Calculated properties

[HSE06] Cd3ZnSe3Te (Pm), -2.4% biaxial strain in the (010) plane: lowest Γ-point phonon frequency excluding acoustic modes (imaginary reported as negative) = 35.02 1/cm
[PBEsol] tetragonal FrNbS4Tl2 (I-42m, tetragonal), +1.6% uniaxial deformation along [110], cell otherwise fixed: calculated bandgap energy = 2.40 eV
[vdW-DF2] cubic GeRhRuTi (F-43m, cubic): lowest Γ-point phonon frequency excluding acoustic modes (imaginary reported as negative) = 76.42 1/cm
[LDA] tetragonal CaF4Hg (P4/mmm, tetragonal): formation energy = -2.89 eV atom⁻¹
[LAK] rhombohedral LiZnAs (lithium zinc arsenide) (R-3m, rhombohedral) (remark: doubtful: it includes the strain energy of another functional's geometry): formation energy = -0.46 eV atom⁻¹
[HSE06] orthorhombic CaCd2MgO4 (Cmmm, orthorhombic): formation energy = -1.92 eV atom⁻¹
[PET-OMat-S (machine-learned potential)] tetragonal Ga2Ru3Zn (P4/mmm, tetragonal) (remark: without LO-TO splitting): highest optical phonon frequency at Γ = 222 1/cm
[r2SCAN] tetragonal Mo8Ta (I4/mmm, tetragonal), P = 4.5 GPa: atomic volume = 15.6 Å³ per atom
[HSE06] Ru5Ni (P-6m2) (remark: doubtful: it includes the strain energy of another functional's geometry): formation energy = 0.11 eV atom⁻¹
[r2SCAN] orthorhombic ordered BaMg0.5Cd1.5Ge2 (C222, orthorhombic) (remark: doubtful): DOS near EF (about ±0.2 eV) = 0.277 states/eV per atom
[r2SCAN] Cs3In2I5 (C2/m): harmonic average of the effective mass of holes over crystal directions = 2.035 m₀
[LDA] cubic PdPt7 (Fm-3m, cubic): atomic volume = 14.7 Å³ per atom
[LDA] trigonal AlInN3Sc (P3m1, trigonal), uniaxial [1-100] strain of -1.5%: strain energy Es = 2.781 meV atom⁻¹, tension-positive uniaxial stress = -5.700 GPa
[PBEsol] orthorhombic ordered Ga0.2Al0.8Sb (Imm2, orthorhombic): lowest Γ-point phonon frequency excluding acoustic modes (imaginary reported as negative) = 48.89 1/cm, directionally averaged lattice thermal conductivity κL at 300 K = 29.63 W/m-K, isotopically pure lattice thermal conductivity κ_pure at 300 K, averaged over x, y and z = 30.09 W/m-K
[r2SCAN] monoclinic AlCaInO4 (P21/m, monoclinic): frequency of the highest optical mode at Γ in the computed cell = 700.0 1/cm, enthalpy of mixing ΔH_mix from the P21/m end members CaAl2O4 and CaIn2O4 = 30.1 meV atom⁻¹
[PET-OMat-S (machine-learned potential)] rhombohedral AuCa2Ni3 (R-3m, rhombohedral): bulk modulus B = 94 GPa
[r2SCAN] monoclinic ordered Hf0.5Zr0.5GeO4 (Cm, monoclinic), P = 20 GPa (remark: without LO-TO splitting): highest optical phonon frequency at Γ = 889 1/cm
[HSE06+D3] orthorhombic N (nitrogen) (Immm, orthorhombic): calculated Eg^dir = 9.717 eV [observed: N2 (Pa-3): optical gap = 8.5 eV (film, 6 K, VUV absorption)]
[r²SCAN-L] tetragonal NiRh2Ta (P4/mmm, tetragonal): atomic volume = 14.0 Å³ per atom
[r2SCAN] rhombohedral BeTe2Zn (R3m, rhombohedral), (0001) biaxial strain, ε = +3%: atomic volume = 26.8 Å³ per atom
[PBEsol] trigonal Cl3CsRb2 (P-3m1, trigonal): lowest Γ-point phonon frequency excluding acoustic modes (imaginary reported as negative) = 45.63 1/cm, average high-frequency dielectric constant = 2.438, mean long-wavelength refractive index = 1.562, birefringence (ne − no) = 0.001
[r²SCAN+rVV10] V2CrS6 (P-31m): formation energy = -1.02 eV atom⁻¹
[PBEsol+DMFT] MnNbAl (P63/mmc): calculated bandgap energy = 0.00 eV
[PBEsol] rhombohedral BaBiISr (R3m, rhombohedral) (remark: doubtful): average high-frequency dielectric constant = 7.766, mean long-wavelength refractive index = 2.787
[r2SCAN] rhombohedral Mg3Zr2 (R-3m, rhombohedral), (0001) biaxial strain, ε = +2%: DOS near EF (about ±0.2 eV) = 0.583 states/eV per atom, strain energy Es = 7.275 meV atom⁻¹, average in-plane normal stress (+ tensile, − compressive) = 2.540 GPa
[r2SCAN] orthorhombic ordered Sc0.5In0.5N (Pmm2, orthorhombic): electron effective mass = 0.34 m₀
[mBEEF] tetragonal BiCs2PSr2 (P4mm, tetragonal): atomic volume = 45.2 Å³ per atom
[PBEsol] rhombohedral Ga6InP7 (R3m, rhombohedral), (0001) biaxial strain, ε = -1%: strain energy Es = 2.421 meV atom⁻¹, average in-plane normal stress (+ tensile, − compressive) = -1.891 GPa
[evGW0@r²SCAN] monoclinic AlCl2I (C2/m, monoclinic): calculated Eg^dir = 6.973 eV
[PBEsol] rhombohedral AuCd2Zn3 (R-3m, rhombohedral): DOS near EF (about ±0.2 eV) = 0.247 states/eV per atom, Drude plasma energy ħω_p averaged over directions = 6.780 eV, basal-plane Drude plasma energy ħω_p = 7.201 eV, intraband plasma energy for polarisation parallel to the c axis = 5.848 eV, (ρλ)_avg over directions = 13.23 10⁻¹⁶ Ω m², basal-plane ρλ = 12.02 10⁻¹⁶ Ω m²
[HSE06+BSE] tetragonal NaBiF4 (sodium bismuth fluoride) (P4/mmm, tetragonal): binding energy Eb of the lowest-energy direct exciton = 1.106 eV, optical gap (lowest bright exciton) = 5.153 eV, index of refraction n at a wavelength of 589 nm accounting for electron-hole attraction = 1.842
[BLYP] tetragonal Al3CoTi2 (P4/mmm, tetragonal): atomic volume = 15.1 Å³ per atom